DFT results

CsCl-type AgCl | HSE06 hybrid DFT | calculated Eg^dir 3.58 eV [measured: AgCl (phase not stated): smallest direct gap = 5.46 eV (4.2 K, exciton peak plus binding energy, optical absorption)]
α-SnSe in Pnma | HSE06 hybrid DFT | calculated Eg^dir 1.52 eV [measured: smallest direct gap = 1.07 eV (orthorhombic (GeS-type, Pnma), single crystal, 20 K, photoreflectance)]
Bi2Sc2Hf3S12 in P1 | HSE06 hybrid DFT | calculated Eg^dir 2.46 eV
RbMgHfF7 in Cmcm | HSE06 hybrid DFT | calculated Eg^dir 9.16 eV
KAsF6 in R-3 | r2SCAN+rVV10 | calculated Eg^dir 6.58 eV
SrSnN2 in R-3m | HSE06 hybrid DFT | calculated Eg^dir 2.16 eV
vacancy-ordered double perovskite Rb2TeCl6 in Fm-3m | HSEsol | calculated Eg^dir 3.50 eV | ρ_calc 3.17 g/cm³ [measured: density = 3.16 g/cm³]
PbSnSeS in P21/m | HSE06 hybrid DFT | calculated Eg^dir 1.24 eV